According to LDA, AgHg₃ in P6̄m2 has an atomic volume of 20 Å^3/atom.
According to r²SCAN, KSr₃Hf₂Nb₂O₁₂ in P4̄m2 has an atomic volume of 13 Å^3/atom.
In experiments on Ba3Nb6Si4O26 (P-62m), the volume is 14.04 Å³/atom (diffraction). According to r²SCAN, Ba3Nb6Si4O26 in P31m has an atomic volume of 14 Å^3/atom.
At the r²SCAN level, Tl₄(TeO₃)₃ in P3₁ shows an atomic volume of 20 Å^3/atom.
In experiments on Sb2O3 (Fd-3m), the volume is 17.17 Å³/atom (diffraction). According to r²SCAN, antimony trioxide (Sb₂O₃) in Iba2 (spin-unpolarized) has an atomic volume of 17 Å^3/atom.
At the r²SCAN level, Sc₂TcRu in Fm3̄m shows an atomic volume of 17 Å^3/atom.
Measurements on CuI (F-43m) find a volume of 29.08 Å³/atom (diffraction). At the HSE06+D3 level, CuI in P-3m1 shows an atomic volume of 25 Å^3/atom.
According to r²SCAN, AgMg₂AlS₄ in I4̄2m has an atomic volume of 22 Å^3/atom.
At the r²SCAN level, NdRhSe3 in P21/m shows an atomic volume of 23 Å^3/atom.
According to r²SCAN, ErNiZnSi₂ in Cmmm has an atomic volume of 17 Å^3/atom.
At the HSE level, Mg₃Zn₅O₈ in Pmn2₁ shows an atomic volume of 12 Å^3/atom.
At the r2SCAN+rVV10 level, AgBi₅Te₂ in R3m shows an atomic volume of 33 Å^3/atom.
In the lab, LiBeN (P21/c) shows a volume of 8.58 Å³/atom (diffraction). According to r2SCAN+rVV10, LiBeN in P4/nmm has an atomic volume of 7 Å^3/atom.
According to r²SCAN, TiSnO₄ in Cmm2 has an atomic volume of 11 Å^3/atom.
According to r2SCAN+rVV10, TlCu₃In₆SiTe₁₃ in R3 has an atomic volume of 33 Å^3/atom.
At the HSE level, CuAlGeSiAs4 in I-4 shows an atomic volume of 22 Å^3/atom.
According to r²SCAN, HfTa₃N₄ in P6̄m2 has an atomic volume of 11 Å^3/atom.
At the r²SCAN level, Ac₄AsS₃ in I4/mmm shows an atomic volume of 30 Å^3/atom.
At the r²SCAN level, NbMn in Pm3̄m shows an atomic volume of 14 Å^3/atom.
According to r²SCAN, Co₄SiP₃ in Pm has an atomic volume of 11 Å^3/atom.
According to r²SCAN, NaY3Se4 in Cmmm has an atomic volume of 24 Å^3/atom.
When Zr2Si (I4/mcm) is measured, the volume is 19.39 Å³/atom (diffraction). According to r²SCAN, dizirconium silicide (Zr₂Si) in I4/mcm has an atomic volume of 19 Å^3/atom.
At the GGA-PBEsol level, Sc₄Os₃Pb in Im3̄m shows an atomic volume of 17 Å^3/atom.
At the r²SCAN level, ScRhGe in Pnma shows an atomic volume of 17 Å^3/atom.
As measured, ZnAs2 (P21/c) has a volume of 23.29 Å³/atom (diffraction). At the r²SCAN level, ZnAs2 in Pna21 shows an atomic volume of 23 Å^3/atom.
According to HSE, CuAu-ordered InAlAs₂ in P4̄m2 has an atomic volume of 26 Å^3/atom.
At the r²SCAN level, ErCoSb in F4̄3m shows an atomic volume of 21 Å^3/atom.
At the r²SCAN level, LuSc3Se4 in Pm-3m shows an atomic volume of 21 Å^3/atom.
According to r2SCAN+rVV10, Pb3SbTe2 in I4/mmm has an atomic volume of 33 Å^3/atom.
According to r²SCAN, YCoSn in Pnma has an atomic volume of 21 Å^3/atom.
At the r²SCAN level, Ti₃O₂NF₃ in Cmmm shows an atomic volume of 11 Å^3/atom.
At the r2SCAN+rVV10 level, ZrTl₃ in I4/mmm shows an atomic volume of 24 Å^3/atom.